Calculated properties

At the r²SCAN+rVV10 level, cubic inverse perovskite Ba$_3$SnN shows a largest local moment of 0.34 Bohr magnetons, a net magnetization of 0.00 T, an absolute DOS spin polarization at E$_F$ of 0.0 % and an energy gain of the FM state over the most stable alternative spin configuration of -3 meV per magnetic atom. According to r²SCAN, tetragonal Nb$_4$Co$_4$Si$_7$ (I4/mmm) has a mean atomic volume of 12.9 Å3/atom. At the GGA-PBE level, monoclinic KAg$_2$InSb$_2$ (P2$_1$/m) shows a mean atomic volume of 29.9 Å3/atom. According to r²SCAN, tetragonal EuYBrF$_4$ (P4/nmm) has a crystallographic density D$_x$ of 5.06 g/cm3, an energy relative to competing phases of 54 meV atom⁻¹ and a cohesion energy of 5.51 eV atom⁻¹. According to GGA-PBE, Sr2YBiO6 (P21/c) has a crystallographic density D$_x$ of 6.20 g/cm3, an energy relative to competing phases of -48 meV atom⁻¹ and a cohesion energy of 5.29 eV atom⁻¹. At the r²SCAN+D4 level, trigonal silver hexathiohypodiphosphate (Ag$_2$PS$_3$) (P$\bar{3}$1m) shows a total magnetic moment per atom of 0.00 Bohr magnetons per atom. According to GGA-PBE, WIr3 (P63/mmc) has a formation enthalpy of -0.30 eV atom⁻¹. According to r²SCAN, Ho4OsAg3 (Im-3m) has a crystallographic density D$_x$ of 11.17 g/cm3, an energy relative to competing phases of 58 meV atom⁻¹ and a N(E$_F$) of 0.72 per eV per atom. At the r²SCAN level, LuScNi2P2 (P-3m1) shows a total magnetic moment per atom of 0.00 Bohr magnetons per atom. At the r²SCAN+U level, MnClF (Pmn21) shows a largest local moment of 4.26 Bohr magnetons, a net magnetization of 0.00 T and an energy gain of the FM state over the most stable alternative spin configuration of -16.5 meV per magnetic atom. According to HSE, orthorhombic Mn$_2$GeTe$_3$ (Pmn2$_1$) has a theoretical E$_g$ (direct) of 1.21 eV. At the r²SCAN+rVV10 level, tetragonal sodium holmium fluoride (NaHoF$_4$) (P4/nbm) shows a compression modulus of 75 GPa. At the r²SCAN+U level, trigonal NaFePdF$_6$ (P312) shows a largest local moment of 4.10 Bohr magnetons, a net magnetization of 0.00 T and an energy gain of the FM state over the most stable alternative spin configuration of -1 meV per magnetic atom. At the r²SCAN linear response, Monte Carlo level, monoclinic CuFeO(OH)$_2$F (Cc) (transition: Néel) shows a Néel temperature from linear-response theory of 359 K. According to r²SCAN, tetragonal Th$_2$CN (I4$_1$/amd) has a total magnetic moment per atom of 0.00 Bohr magnetons per atom. According to a study of an altermagnet's splitting in HSE06 (with r²SCAN+rVV10's k-mesh correction), tetragonal Co$_2$I$_3$Cl (P4$_2$nm) (remark: from a coarse k-mesh) has a mean AM spin splitting at the HSE06 level of 0.009 eV. At the HSE level, monoclinic Mg$_2$ZrBr$_6$ (P2$_1$/m) shows a theoretical E$_g$ (direct) of 0.99 eV. According to r²SCAN, CuCl2 (I-42d) has a maximum altermagnetic spin splitting of 0.13 eV and an energy of the lowest non-altermagnetic order relative to the lowest altermagnetic order of 6.5 meV per magnetic atom. At the r²SCAN level, K5NiOTe2 (P21) shows a theoretical band gap of 0.67 eV. According to GGA-PBE, Fe2MnGa (Fm-3m) has a crystallographic density D$_x$ of 8.54 g/cm3, an energy relative to competing phases of 43 meV atom⁻¹, a cohesion energy of 4.16 eV atom⁻¹ and a N(E$_F$) of 0.22 per eV per atom. At the r²SCAN+rVV10 level, monoclinic CuZn(OH)$_4$ (Pc) shows a theoretical E$_g$ (direct) of 1.62 eV. At the GGA-PBE level, monoclinic LaCuZnP$_2$ (P2$_1$/c) shows a theoretical E$_g$ (direct) of 0.59 eV. At the GGA-PBE level, BaSrCrRuO6 (F-43m) shows a largest local moment of 1.89 Bohr magnetons and a net magnetization of 0.00 T. According to PBEsol+DMFT at 600 K with a fixed double counting, CoNiP (F-43m) (double counting: fixed, kelvin: 600) has a proportion of states on the magnetic ions at the poorer edge of the DMFT band gap, defined as 0 if the gap is absent or set by a broad band of 0.0 %. At the r²SCAN level, orthorhombic BaPa$_2$TiN$_5$ (Immm) shows a compression modulus of 189 GPa. At the r²SCAN+rVV10 level, tetragonal magnesium germanium phosphide (MgGeP$_2$) (I$\bar{4}$2d) shows a total magnetic moment per atom of 0.00 Bohr magnetons per atom. At the r²SCAN+U+rVV10 level, orthorhombic CaMn$_2$O$_4$ (C222$_1$) shows a theoretical E$_g$ (direct) of 1.32 eV. According to PBEsol, at 300 K with vibrations, trigonal AgScTi$_2$Te$_6$ (P$\bar{3}$1m) has a V(300 K) from PBEsol including phonons of 26.15 Å3/atom. At the r²SCANh level, rhombohedral strontium titanate (SrTiO$_3$) (R$\bar{3}$) shows a theoretical E$_g$ (direct) of 5.11 eV and a crystallographic density D$_x$ of 4.64 g/cm3. Measurements on SrTiO3 (Pm-3m) find a density of 5.123 g/cm³ (298 K). Measurements on SrTiO3 (cubic perovskite, Pm-3m) find a smallest direct gap of 3.77 eV (single crystal, 300 K, spectroscopic ellipsometry). At the r²SCAN+U level, tetragonal Cs$_2$AgNiF$_6$ (P4/mmm) shows a crystallographic density D$_x$ of 5.61 g/cm3 and an energy relative to competing phases of 30 meV atom⁻¹. At the r²SCAN level, cubic VMn$_2$Zn (Fm$\bar{3}$m) shows a largest local moment of 3.45 Bohr magnetons, a net magnetization of 0.92 T and an absolute DOS spin polarization at E$_F$ of 5 %. At the r²SCAN+rVV10 level, monoclinic PbGeTe$_2$ (Cm) shows a mean atomic volume of 30.6 Å3/atom.